DFT results

[r2SCAN meta-GGA] Sn4Fe6YGe2 (space group P6/mmm, no. 191): volume = 16.5 Å³ per atom
[r2SCAN meta-GGA] NiCs2As2 (space group Immm, no. 71): volume = 32.2 Å³ per atom
[HSE06 hybrid DFT] corundum-type Mg4Ta2O9 (space group P-3c1): volume = 10.8 Å³ per atom; vs observed: volume 10.82 Å³/atom (diffraction)
[r²SCAN+U] FeBaBO4 (space group P312, no. 149): volume = 13.4 Å³ per atom
[r2SCAN meta-GGA] Pa2SrRbO6 (space group P21/m, no. 11): volume = 16.6 Å³ per atom
[r2SCAN meta-GGA] CuNdSb2 (space group P4/nmm, no. 129): volume = 24.1 Å³ per atom; vs observed: volume 23.15 Å³/atom (diffraction)
[r²SCAN+U] Fe2Gd2SrO7 (space group P42/mnm, no. 136): volume = 12.5 Å³ per atom
[r²SCAN+U] RuMnSrNaO6 (space group P1, no. 1): volume = 11.0 Å³ per atom
[r2SCAN meta-GGA] ZnMo2N (space group P-3m1, no. 164): volume = 12.6 Å³ per atom
[DFT (PBE)] V2Ti3Ba2O9 (space group P4/mmm, no. 123): volume = 12.1 Å³ per atom
[DFT (PBE)] LaPO4 (space group P6222): volume = 16.6 Å³ per atom; vs observed: LaPO4 (P21/c): volume 12.66 Å³/atom (diffraction)
[r²SCAN+U] CsFeO2 (space group C2/c): volume = 21.2 Å³ per atom